Computed values

According to HISS, MgPbSeS [P1] (remark: without LO-TO splitting) has a highest optical phonon frequency at Γ of 369 cm^-1.

According to PET-OMat-S (machine-learned potential), AuNi2In [I-4m2] (remark: without LO-TO splitting) has a highest optical phonon frequency at Γ of 194 cm^-1.

As measured, unstrained ZrSe3 (P21/m) has a highest zone-centre phonon of 302 cm⁻¹ (298 K, Ag mode, Raman). According to GFN1-xTB (tight binding), zirconium triselenide (ZrSe3) [#11] (+1% uniaxial strain parallel to [010]) (remark: without LO-TO splitting) has a highest optical phonon frequency at Γ of 244 cm^-1.

At the DFT-PBEsol level, ordered Cd0.875Hg0.125S [#156] (remark: without LO-TO splitting) shows a highest optical phonon frequency at Γ of 295 cm^-1.

According to DFT-PBEsol, HfRuCu4 [#216] (remark: without LO-TO splitting) has a highest optical phonon frequency at Γ of 372 cm^-1.

According to PET-MAD-S 1.6 (machine-learned potential), K3ZnF6 [#2] ((001) in-plane biaxial strain of -3%) (remark: without LO-TO splitting) has a highest optical phonon frequency at Γ of 492 cm^-1.

At the DFT-PBEsol level, CsRbTe [#129] ((001) in-plane biaxial strain of -1.5%) (remark: without LO-TO splitting) shows a highest optical phonon frequency at Γ of 84 cm^-1.

According to DFT-r2SCAN, InGa3P2Sb2 [R3m] (remark: without LO-TO splitting) has a highest optical phonon frequency at Γ of 356 cm^-1.

According to optB88-vdW, Ag2CdSnSe4 [#121] ((110) in-plane biaxial strain of +4.5%) (remark: without LO-TO splitting) has a highest optical phonon frequency at Γ of 197 cm^-1.

At the DFT-PBEsol level, TaAlAg4 [#216] (remark: without LO-TO splitting) shows a highest optical phonon frequency at Γ of 320 cm^-1.

Measurements on unstrained TaNO (P21/c) find a highest zone-centre phonon of 835 cm⁻¹ (powder, Raman at ambient conditions). According to DFT-r2SCAN, TaNO [C2/m] (-2.4% biaxial strain in the (001) plane) (remark: without LO-TO splitting) has a highest optical phonon frequency at Γ of 1018 cm^-1.

According to SevenNet-l3i5 (machine-learned potential), Rb2PdF5 [#123] (remark: without LO-TO splitting) has a highest optical phonon frequency at Γ of 483 cm^-1.

At the DFT-PBEsol level, V2MoCr [#225] (remark: without LO-TO splitting) shows a highest optical phonon frequency at Γ of 308 cm^-1.

According to DFT-PBEsol, LaBiSc2O6 [#146] (remark: without LO-TO splitting) has a highest optical phonon frequency at Γ of 665 cm^-1.

According to DFT-r2SCAN, La2PtAl3 [R-3m] (at 1 GPa) (remark: without LO-TO splitting) has a highest optical phonon frequency at Γ of 315 cm^-1.

At the DFT-PBEsol level, PdPt2Al3 [#123] (remark: without LO-TO splitting) shows a highest optical phonon frequency at Γ of 331 cm^-1.